Calculated properties

## F4GaTb (112) surface (space group No. 8)
r2SCAN meta-GGA results
remark: perhaps lowered by a distortion
surface energy σ: 0.2 J/m2

## B8HgTi5 (0001) surface (space group No. 166)
r2SCAN meta-GGA results
surface energy σ: 1.8 J/m2

## w-boron nitride (space group No. 186), temperature: 300, grain: 20
Boltzmann equation in r2SCAN+rVV10 results
r2SCAN BTE lattice thermal conductivity at 300 K, averaged over x, y and z: 674.64 W/(m K)
smallest principal value of the lattice thermal conductivity tensor at 300 K from the Boltzmann transport equation with r²SCAN: 635.34 W/(m K)
ratio of largest to smallest principal lattice thermal conductivity at 300 K from the phonon Boltzmann equation at the r²SCAN level: 1.09
average phonon linewidth-to-frequency ratio at 300 K from the Boltzmann transport equation with r2SCAN: 0.00 %
fractional contribution of intermode tunnelling to κ_ph at T = 300 K from the phonon Boltzmann equation in r2SCAN: 0.00 %
direction-averaged lattice thermal conductivity κ_L for 20 nm grains at 300 K from dispersion-corrected r2SCAN: 60.5 W/(m K)
experimental value: BN (cubic, F-43m): thermal conductivity = 748 W/(m K) (300 K)

## ordered Ga0.2Al0.8N (101) surface (space group No. 119)
r2SCAN meta-GGA results
remark: may be polar
surface energy σ: 2.8 J/m2

## Cu2GeNiO4 (space group No. 10), temperature: 300
Boltzmann equation in r2SCAN+U results
average frequency-normalised phonon broadening at 300 K from r2SCAN+U Boltzmann transport calculations: 1.87 %
relative contribution of phonon coherences to the lattice thermal conductivity at 300 K (BTE, r2SCAN+U): 0.78 %

## NaCuO (space group C2/m)
r2SCAN meta-GGA results
net spin moment: 0.0 μB/atom

## NbOsSb (111) surface (space group No. 216)
r2SCAN meta-GGA results
remark: may be polar
surface energy σ: 1.9 J/m2

## Ir4OsPtSb6Ta3Y3 (010) surface (space group No. 25)
r2SCAN meta-GGA results
surface energy σ: 1.7 J/m2

## TmRe2 (space group P63/mmc)
r2SCAN meta-GGA results
ρ: 16.56 g/cm^3
signed distance to the hull of all other phases (positive above): -236 meV per atom
D(E_F): 0.66 per eV per atom

## Ti2Nb2CN3 (space group R-3m), spin-orbit: if heavy
isotropic Eliashberg theory in r2SCAN results
superconducting critical temperature T_c from the isotropic Eliashberg equations: 16.3 K

## As2NaSn2 (space group No. 166), wavelength: 633, thickness: 10
r2SCAN+rVV10, from the optical spectrum results
conduction-electron plasma energy: 2.74 eV

## CCuTa2 (space group No. 194)
r2SCAN meta-GGA results
volume per atom: 14 Å^3/atom

## AlBi3O6 (110) surface (space group No. 36)
r2SCAN meta-GGA results
valence band maximum below the vacuum level: 5.5 eV

## Ag2NbO6Ta (space group No. 146)
HSE06 hybrid DFT results
calculated smallest valence-to-conduction band separation at the same k-point: 3.66 eV
calculated band gap in the presence of spin-orbit coupling: 3.53 eV
ρ: 7.96 g/cm^3
signed distance to the hull of all other phases (positive above): 28 meV per atom

## Ag3AuSe2 (space group I4132)
HSE06 hybrid DFT results
ΔH_f: -0.2 eV per atom
experimental value: formation enthalpy = -77 kJ/mol (at 298 K, by galvanic cell measurements)

## CsF5GaLi (space group No. 15)
r2SCAN+rVV10 results
volume per atom: 15 Å^3/atom

## O4SeTe (space group No. 26)
HSE06, on the structure from r2SCAN+rVV10, of the electrons alone, at long wavelengths results
Δn (HSE06): 0.167
refractive index from the HSE06 hybrid functional: 2.062

## Hf3Be2C4 (space group Pnnm)
r2SCAN meta-GGA results
net spin moment: 0.0 μB/atom

## Bi3F16Rb4Sb (space group No. 1)
PBEsol, an upper bound results
energy gain from the polar distortion: 2.7 meV per atom
polarisation reversal barrier: 10.4 meV per atom

## CaV2O5 (space group Pmmn), temperature: 300
Boltzmann equation in r2SCAN+U results
remark: without scattering by spins
average lattice thermal conductivity at 300 K from the Boltzmann transport equation with r2SCAN+U: 6.33 W/(m K)
smallest principal value of the r2SCAN+U lattice thermal conductivity tensor at 300 K: 4.27 W/(m K)
ratio of the largest to the smallest principal lattice thermal conductivity at 300 K in r2SCAN with a Hubbard U correction: 1.9

## ordered InAs0.5P0.5 (space group No. 122)
r2SCAN+rVV10 results
ρ: 5.21 g/cm^3
signed distance to the hull of all other phases (positive above): 2 meV per atom
E_coh: 3.33 eV per atom

## AgCuGaInTe4 (space group No. 82)
r2SCAN+rVV10 results
volume per atom: 30 Å^3/atom

## Hf6MgO16Y2 (space group No. 148)
r2SCAN meta-GGA results
G-modulus: 100 GPa
tensile modulus: 257 GPa

## Bi8F6Ti (space group No. 129)
r2SCAN meta-GGA results
net spin moment: 0.0 μB/atom

## half-Heusler MgPtSb (space group F-43m)
r2SCAN meta-GGA results
r2SCAN resistivity of a square wire of width 8 nm at 300 K: 23.2 micro-ohm cm

## Cu2O6PbW (space group No. 61)
r2SCAN+U results
ρ: 7.24 g/cm^3
signed distance to the hull of all other phases (positive above): 78 meV per atom

## NO5Sc8 (space group No. 123), spin-orbit: if heavy
isotropic Eliashberg theory in r2SCAN results
T_c from the isotropic Eliashberg equations using r2SCAN with any SOC correction applied: 8.6 K

## IrO4P (space group No. 74)
HSE06 hybrid DFT results
calculated smallest valence-to-conduction band separation at the same k-point: 3.36 eV
calculated band gap in the presence of spin-orbit coupling: 3.35 eV

## HfN2Ti (space group No. 123), spin-orbit: if heavy
Eliashberg theory (on r2SCAN's linear response, with PBEsol's spin-orbit correction) results
superconducting critical temperature T_c from the isotropic Eliashberg equations: 15.9 K
anisotropic Migdal–Eliashberg critical temperature T_c (r²SCAN, SOC-corrected where applicable): 17.7 K
electron-phonon coupling constant λ: 1.03
logarithmic average phonon frequency ω_log in r2SCAN, including any spin-orbit correction: 22.9 meV
Sommerfeld coefficient γ (r2SCAN, SOC-corrected where applicable): 7.71 mJ/(mol K²)
intrinsic London penetration depth from r²SCAN, with any correction for spin-orbit coupling: 36 nm

## AlBiSe4Zn (100) surface (space group No. 126)
r2SCAN+rVV10 results
remark: perhaps lowered by a distortion
surface energy σ: 0.4 J/m2

## PaNb3O6 (space group R-3)
r2SCAN meta-GGA results
net spin moment: 0.0 μB/atom

## ordered ZnTe0.8Se0.2 (space group No. 156)
HSE06+D3 results
calculated energy gap: 1.5 eV